Computed values

According to r2SCAN, LaNi2Si (space group Cmcm) has a perceptual lightness L* of 78, an a* coordinate in CIELAB color space of -3, a CIE b* of 5 and a chroma C* of 6.
At the r2SCAN+U level, α-NaCuPO4 shows an average Bader charge of Na of 0.90 e, an average Bader charge of Cu of 1.29 e, an average Bader charge of P of 3.86 e and an average Bader charge of O of -1.51 e.
According to r2SCAN+rVV10, caledonite Pb5Cu2(CO3)(SO4)3(OH)6 has an average volume per atom of 12.1 Å³ per atom. In the lab, it shows a volume of 12.39 Å³/atom (diffraction).
At the r2SCAN level, CrNiRu (space group P21/m) shows a total magnetic moment per atom of 0.00 μB per atom.
At the r2SCAN level, CrNiSb2 (space group P-3m1) shows an ε2^inter(0.5 eV) of 81, an ε2^inter(0.75 eV) of 49, an ε2^inter(1 eV) of 29, an ε2^inter(1.25 eV) of 25, an ε2^inter(1.5 eV) of 24 and an ε2^inter(2 eV) of 19.
At the r2SCAN level, Sc4IrCu3 (space group R-3m) shows an electronic density of states at the Fermi level N(EF) of 0.70 per eV per atom.
At the r2SCAN level, Y3RhGa3Si2 (space group P-62m) (remark: metallic, and in good metals electrons carry most of the heat) shows an electronic contribution to the thermal conductivity at 300 K (Wiedemann–Franz law) of 20 W/(m K), a K/G of 1.46, a compressional wave velocity of 5.63 km s⁻¹, a vt of 3.37 km s⁻¹, a mean sound velocity vm of 3.73 km s⁻¹, a Debye temperature of 415 K and a κph,min of 0.96 W/(m K).
According to r2SCAN, La4PtS7 (space group C2/m) has a bulk modulus B of 67 GPa.